formula & symmetry & system & method & remark & result & experiment \\
\hline
hexagonal BaKGeO₃F & P6̄m2, hexagonal & - & r²SCAN & - & mean atomic volume 21 Å^3/atom & - \\
orthorhombic C₆H₉FO₄ & P2₁2₁2₁, orthorhombic & under 6 GPa & r2SCAN+D3(BJ) & - & mean atomic volume 7 Å^3/atom & C6H9FO4 (P212121) at ambient pressure: volume 8.98 Å³/atom (150 K, diffraction) \\
Ga4BP5 & R3m & at 3 GPa & PBEsol & - & theoretical band gap 0.7 eV & - \\
cubic Zr-Os-Co-Ga compound ZrOsCoGa & F4̄3m, cubic & - & r²SCAN & - & bulk modulus B_0 208 GPa & - \\
SrAu2GeO4 & I222 & - & PBEsol & - & E_f -1.3 eV atom⁻¹ & - \\
C6H16O14 & P-1 & -1.5% biaxial strain in the (001) plane, other dimensions held & rVV10 & - & theoretical band gap 4.8 eV & - \\
monoclinic benzene (C6H6) & P21/c & at 1.5 GPa & HSE06+D3 & without LO-TO splitting & maximum zone-center phonon frequency (no LO-TO splitting) 3230 cm^-1 & - \\
C10F8 & P21/c & +1.6% uniaxial strain along [010] & HISS & doubtful: the k-points may have missed a band edge, or a crossing of bands & electron band mass 7.42 m_0 & - \\
rhombohedral Y₄Ge₂SeS & R3m, rhombohedral & - & PBEsol & - & mean atomic volume 24 Å^3/atom & - \\
hexagonal hafnium cobalt telluride (Hf₆CoTe₂) & P6̄2m, hexagonal & - & OFR2 & - & mean atomic volume 20 Å^3/atom & - \\
Pd2Si & P-62m & +0.75% uniaxial strain along [11-20] & TM & - & theoretical band gap 0.0 eV & unstrained Pd2Si (P-62m): band gap 0 eV (a metal, no gap) \\
trigonal titanium manganese selenide (TiMn₂Se₆) & P3̄m1, trigonal & under 4 GPa & rev-vdW-DF2 & - & mean atomic volume 19 Å^3/atom & - \\
orthorhombic niobium tungsten molybdenum sulfide (NbW₂MoS₈) & Pmm2, orthorhombic & [001]–[100] shear strain: +2.4% & r2SCAN+D3(BJ) & - & mean NN distance 2.405 angstrom; minimum distance from S to its nearest neighbors 2.400 angstrom; maximum distance from S to its first-shell neighbors 2.449 angstrom & - \\
MnGe & P213 & +1% biaxial strain in the (111) plane & HSE06 & - & magnetic moment per atom 1.4 μB per atom & unstrained MnGe (cubic B20 (FeSi type), P213): saturation moment per atom 1 μB (ceramic, high-field magnetisation) \\
cubic Ti-Cu compound TiCu₃ & Pm3̄m, cubic & - & MACE-MPA-0 (machine-learned potential) & - & Hill-averaged shear modulus G_H 29.44 GPa; polycrystalline Young's modulus (Hill) 81.20 GPa; single-crystal elastic constant C11 126.7 GPa; single-crystal elastic constant C12 104.8 GPa; single-crystal elastic constant C44 55.51 GPa; Hill-averaged Poisson ratio 0.379 & - \\
tetragonal Sc-Rh-Co compound Sc₃RhCo₂ & I4/mmm, tetragonal & under 1.5 GPa & r²SCAN & - & density of states within about 0.4 eV of the Fermi energy 0.432 states/eV per atom; spin polarization around the Fermi energy 4.80 %; maximum site-projected spin moment 1.202 Bohr magnetons & - \\